First-principles data

Crystal	Symmetry	Case	Theory	Remark	Result	observed
monoclinic GeBiTe2Se	C2, No. 5	(001) biaxial strain, ε_∥ = +1%, ε_⊥ = 0	r2SCAN+D3(BJ)	-	E_strain 1.650 meV atom⁻¹; direction-averaged in-plane stress σ_ip (positive for tension) 0.805 GPa	-
γ-gallium selenide	R3m, No. 160	[11-20] axis strained by +1.6%, remaining dimensions unchanged	HSE06+D3	-	lowest zone-center optical phonon frequency (negative if imaginary) 58.27 cm⁻¹	-
tetragonal SnLaO	P4/nmm, No. 129	-	GAM	-	electronic density of states near the Fermi level (within about 0.2 eV) 0.263 states/eV per atom	-
orthorhombic ordered GaP0.4As0.4Sb0.2	Imm2, No. 44	-	r2SCAN0+SOC	-	computed minimum vertical band gap 2.058 eV	-
rhombohedral rubidium hexafluoroantimonate (RbSbF6)	R-3, No. 148	-	HSE06	-	computed band gap E_g 8.09 eV	-
trigonal BiPtLaO6	P312, No. 149	-	HSE06	-	computed band gap E_g 2.95 eV	-
trigonal PbRbSbBr6	P312, No. 149	-	HSE06	-	ω_max(Γ) of the simulation cell 157.5 cm⁻¹	-
tetragonal Ga2AgV	P4/mmm, No. 123	-	r2SCAN	-	electronic density of states near the Fermi level (within about 0.2 eV) 0.422 states/eV per atom; polarization-averaged intraband plasma energy 3.996 eV; ω_p (basal plane) 4.048 eV; bare c-axis plasma frequency ω_p,c 3.890 eV; orientationally averaged ρλ figure of merit 15.92 10⁻¹⁶ Ω m²; basal-plane resistivity scaling figure of merit (ρ_0λ) 15.23 10⁻¹⁶ Ω m²	-
SrMgAg2Al2	C2/m	-	r2SCAN+D4	-	volume 22.2 Å^3/atom	-
Pt3SO5	R3	-	r2SCAN+D3(BJ)	-	hole effective mass m_h* harmonically averaged over directions 1.771 mₑ; ω_max(Γ) of the simulation cell 600.8 cm⁻¹	-
tetragonal SnTl2MgS4	I-42m, No. 121	-	rev-vdW-DF2	-	formation energy per atom -0.75 eV per atom	-
monoclinic indium(III) telluride (In2Te3)	P2_1/m, No. 11	-	PBEsol	-	formation energy per atom -0.25 eV per atom	In2Te3 (F-43m): formation enthalpy = -0.411 eV/atom (298 K, combustion calorimetry)
1T-SnSe2	P-3m1	+0.75% uniaxial strain along [1-100]	GAM	-	computed minimum vertical band gap 1.132 eV	unstrained SnSe2 (P-3m1): smallest direct gap = 1.62 eV (optical measurement)
tetragonal GaHg2AgTe4	I-42m, No. 121	(001) in-plane biaxial strain of -2.4%	PBEsol	-	volume 31.6 Å^3/atom	-
tetragonal barium antimonate (BaSb2O6)	P4/mmm, No. 123	(001) in-plane biaxial strain of +1%	r2SCAN	without LO-TO splitting	highest-frequency Γ mode without LO–TO splitting 914 cm⁻¹	-
rhombohedral Au2W3Ti3	R32, No. 155	-	r2SCAN	-	crystallographic density D_x 14.01 g/cm^3; average nearest-neighbor distance 2.588 Å; lattice parameter along the a axis 7.098 Å; c lattice constant 8.876 Å; average distance from the W site to its 14 nearest neighbors 2.936 Å	-
W2NbS3Se3	Cm	-	HSE06+D3(BJ)	-	computed band gap E_g 0.00 eV	-
Y4Cu2LiAgC2	I4/mmm	-	PET-OMAD-S (machine-learned potential)	-	volume 18.4 Å^3/atom	-
Al2AsSb	Pmn21	-	WC	doubtful: it includes the strain energy of another functional's geometry	formation energy per atom -0.28 eV per atom	-
hexagonal Zn3Sc	P6_3/mmc, No. 194	-	r2SCAN	-	phonon contribution to the basal-plane electrical resistivity at room temperature 24.25 μΩ cm; phonon-induced electrical resistivity in the c direction at room temperature 18.79 μΩ cm; total EPC strength λ 0.396; mean free path of electrons at room temperature 6.518 nm	-
LiZn2GaSe4	I-42m	-	r2SCAN	-	m_e* 0.18 mₑ	-
cubic ordered BaHf0.5Zr0.5O3	Fm-3m, No. 225	at p = 10 GPa	HSE06	-	lattice parameter along the a axis 8.206 Å; crystallographic density D_x 7.698 g/cm^3; average nearest-neighbor distance 2.216 Å; minimum first-shell coordination distance d_min of Zr 2.061 Å; distance from Zr to its farthest first-shell neighbor 2.061 Å; dilatation ΔV/V -5.099 %	-
orthorhombic PtTi2Si2	Immm, No. 71	-	PET-OMat-S (machine-learned potential)	-	bulk modulus K 163 GPa	-
rhombohedral ordered CdSe0.5Te0.5	R3m, No. 160	-1% [0001] uniaxial strain	CHGNet 0.3.0+D3(BJ) (machine-learned potential)	-	E_strain 0.137 meV atom⁻¹; uniaxial tensile stress (negative in compression) -0.086 GPa	-